compound; symmetry; system; theory; remark; result; observed
Cr4GeC2As; P-6m2; (11-20) face, t_film = 7.3 Å; TM; -; "near-Fermi-level density of states (DOS, window half-width ≈ 0.2 eV) 0.754 states/eV per atom; DOS spin polarization near EF 20.33 %; maximum site-projected spin moment 2.029 μ_B"; -
YPdNiIn; -; (110)-oriented film, thickness ~9 Å, Sn replacing the outermost In atoms; hybrid DFT (HSE06); -; near-Fermi-level density of states (DOS, window half-width ≈ 0.2 eV) 0.420 states/eV per atom; -
ScSbSe; P4/nmm; (1 1 0) face, t_film = 13.4 Å; hybrid DFT (HSE06); doubtful; near-Fermi-level density of states (DOS, window half-width ≈ 0.2 eV) 0.402 states/eV per atom; -
RhCu2In; I-4m2; (1 0 0) face, t_film = 7.8 Å; DFT-PBEsol; doubtful; near-Fermi-level density of states (DOS, window half-width ≈ 0.2 eV) 0.523 states/eV per atom; -
LuIrSn; P-62m; -; HSE12; -; near-Fermi-level density of states (DOS, window half-width ≈ 0.2 eV) 0.414 states/eV per atom; -
Sc3Rh2Al; P4/mmm; (1 1 0) face, t_film = 6.8 Å; HISS; doubtful; near-Fermi-level density of states (DOS, window half-width ≈ 0.2 eV) 0.484 states/eV per atom; -
CaNiIn2; Cmcm; (0 0 1) face, t_film = 7.5 Å; DFT (r2SCAN); doubtful; near-Fermi-level density of states (DOS, window half-width ≈ 0.2 eV) 0.629 states/eV per atom; -
Ti2Cu3Al; P63/mmc; (10-10) face, t_film = 12.8 Å; DFT-PBEsol; -; "near-Fermi-level density of states (DOS, window half-width ≈ 0.2 eV) 0.854 states/eV per atom; DOS spin polarization near EF 19.26 %; maximum site-projected spin moment 1.002 μ_B"; -
Ru2Ni3Al5; Cmmm; -; hybrid DFT (HSE06); -; near-Fermi-level density of states (DOS, window half-width ≈ 0.2 eV) 0.320 states/eV per atom; -
U2Pd2In; P4/mbm; (1 0 0) face, t_film = 3.7 Å; DFT-PBEsol; -; "near-Fermi-level density of states (DOS, window half-width ≈ 0.2 eV) 2.676 states/eV per atom; DOS spin polarization near EF 42.72 %; maximum site-projected spin moment 2.305 μ_B"; -
Mn2FeCo; I4/mmm; (1 0 0) face, t_film = 6.9 Å; hybrid DFT (HSE06); -; "near-Fermi-level density of states (DOS, window half-width ≈ 0.2 eV) 0.175 states/eV per atom; DOS spin polarization near EF 26.78 %; maximum site-projected spin moment 3.869 μ_B"; -
Sr2PdCuAs4; Amm2; -; DFT-PBEsol; doubtful; near-Fermi-level density of states (DOS, window half-width ≈ 0.2 eV) 0.370 states/eV per atom; -
uranium dibismuthide; P4/nmm; -; HSE12; not the ground state; "near-Fermi-level density of states (DOS, window half-width ≈ 0.2 eV) 0.287 states/eV per atom; DOS spin polarization near EF 5.61 %; maximum site-projected spin moment 2.058 μ_B"; ordered moment = 2.1 μB (for U)
SrLaPt2P2; P-3m1; (11-20) face, t_film = 4.1 Å; DFT (r2SCAN); doubtful; near-Fermi-level density of states (DOS, window half-width ≈ 0.2 eV) 0.400 states/eV per atom; -
LaFe2C2; Fddd; -; hybrid DFT (HSE06); -; near-Fermi-level density of states (DOS, window half-width ≈ 0.2 eV) 0.356 states/eV per atom; -
1T-TiSSe; P3m1; -; r2SCAN+D3(BJ); -; "near-Fermi-level density of states (DOS, window half-width ≈ 0.2 eV) 0.165 states/eV per atom; ⟨vF⟩ 2.826 10⁵ m/s"; -
V8AlGe2; C2/m; (0 0 1) face, t_film = 11.2 Å; DFT (r2SCAN); doubtful: the cells may be in different spin or electronic states, so their differences needn't come from the stated change; near-Fermi-level density of states (DOS, window half-width ≈ 0.2 eV) 0.635 states/eV per atom; -
Y3PSb2; I4/mmm; -; WC; -; near-Fermi-level density of states (DOS, window half-width ≈ 0.2 eV) 0.137 states/eV per atom; -
SrLaAu3; Cmcm; -; DFT (r2SCAN); -; near-Fermi-level density of states (DOS, window half-width ≈ 0.2 eV) 0.510 states/eV per atom; -
Nb5Ni; Cmmm; -; hybrid DFT (HSE06); -; near-Fermi-level density of states (DOS, window half-width ≈ 0.2 eV) 0.744 states/eV per atom; -
AuIn; P63/mmc; (10-10) face, t_film = 11.2 Å; hybrid DFT (HSE06); -; near-Fermi-level density of states (DOS, window half-width ≈ 0.2 eV) 0.331 states/eV per atom; -
Co2ZnAl3; P4/mmm; -; DFT (r2SCAN); -; "near-Fermi-level density of states (DOS, window half-width ≈ 0.2 eV) 0.216 states/eV per atom; DOS spin polarization near EF 46.57 %; maximum site-projected spin moment 0.754 μ_B"; -
TaMoS4; Pmma; isolated sheet, 3-layer slab; vdW-DF-cx; -; near-Fermi-level density of states (DOS, window half-width ≈ 0.2 eV) 0.471 states/eV per atom; -
Pd2Ge3; Pnma; (0 0 1) face, t_film = 6.3 Å; optB88-vdW; -; near-Fermi-level density of states (DOS, window half-width ≈ 0.2 eV) 0.479 states/eV per atom; -